Calculated properties

L10 AuCu (P4/mmm) (-1% biaxial strain in the (001) plane) was studied in DFT-PBE, where its volume equals 15 Å³/atom. As measured, unstrained AuCu (P4/mmm) has a volume of 14.39 Å³/atom (diffraction).
Nb1 Si4 Ta1 Ti2 (Pmmm) (-0.8% biaxial strain in the (010) plane) was studied in DFT-PBE, where its lattice constant a equals 3.548 Å, its lattice constant b equals 4.582 Å, its lattice constant c equals 7.478 Å, its density equals 6.583 g/cm³, its mean distance to the nearest neighbour equals 2.559 Å and its shortest distance from Si to its first shell of neighbours equals 2.541 Å.
Zr5CN4 (R-3m) was studied in PET-OMat-S (machine-learned potential), where its elastic constant C44 equals 153.9 GPa, its Poisson's ratio (Hill average) equals 0.254, its longitudinal speed of sound in a polycrystal equals 7.658 km/s, its transverse speed of sound in a polycrystal equals 4.399 km/s and its elastic Debye temperature equals 629.6 K.
NaAuSe (Cmme) was studied in DFT-PBE, where its formation energy equals -0.5 eV/atom.
Within DFT-PBEsol, Ge1 Mn1 O6 Sr2 (P-3m1) (remark: not the ground state) is found to have a lattice constant a of 5.437 Å, a lattice constant c of 4.829 Å, a density of 5.357 g/cm³, a mean distance to the nearest neighbour of 2.062 Å, a shortest distance from Mn to its first shell of neighbours of 1.895 Å and a longest distance from Mn to its first shell of neighbours of 1.895 Å.
Within DFT-PBEsol, Ba3SrCo4O12 (Pm) (spins ferromagnetic) is found to have a net magnetic moment of 0.2 μB/atom.
Si2 Ti1 Zr1 (Cmmm) was studied in DFT (LDA), where its computed band gap equals 0.0 eV.
N8 Si3 Zr3 (R3) (+1.6% uniaxial strain along [0001], other dimensions held) was studied in DFT-PBE, where its mean distance to the nearest neighbour equals 1.820 Å, its shortest distance from N to its first shell of neighbours equals 1.717 Å and its longest distance from N to its first shell of neighbours equals 1.986 Å.
Co1 Ge1 Ni1 Si1 (Pmn2₁) (-3.6% biaxial strain in the (001) plane) was studied in PET-OMat-S (machine-learned potential), where its energy relative to the unstrained cell equals 27.11 meV/atom and its mean in-plane stress, positive in tension equals -9.782 GPa.
Al2 Ga1 In3 P6 (P3m1) (+3.38% shear strain between [11-20] and [0001]) was studied in DFT-r2SCAN, where its computed band gap equals 1.2 eV.
Cl1 Mn2 P1 (P4mm) was studied in DFT-PBE, where its largest spin moment on one atom equals 3.283 μB.
Within PET-OMAD-S (machine-learned potential), a 2D sheet of Mo1 Se2 is found to have a formation energy of -0.6 eV/atom.
Within PET-OMAD-S (machine-learned potential), Br7 I1 Pb4 (Cm) is found to have a bulk modulus of 16 GPa.
Within PW91, S1 Sb2 Te2 (R3m) (+0.5% biaxial strain in the (0001) plane) (remark: doubtful: the k-points may have missed a band edge, or a crossing of bands) is found to have a computed band gap of 0.4 eV.
Within GFN1-xTB (tight binding), Al1 As1 B4 N4 (Cm) is found to have a density of states within about 0.2 eV of the Fermi level of 0.133 states/eV per atom, a shear modulus (Hill average) of 29.48 GPa, a Young's modulus (Hill average) of 71.98 GPa, a Poisson's ratio (Hill average) of 0.221, a longitudinal speed of sound in a polycrystal of 5.536 km/s and a transverse speed of sound in a polycrystal of 3.314 km/s.
Within PET-OMAD-S (machine-learned potential), dyscrasite (Ag₃Sb) (Pmm2) is found to have an energy relative to the Pmmn structure of 56.66 meV/atom.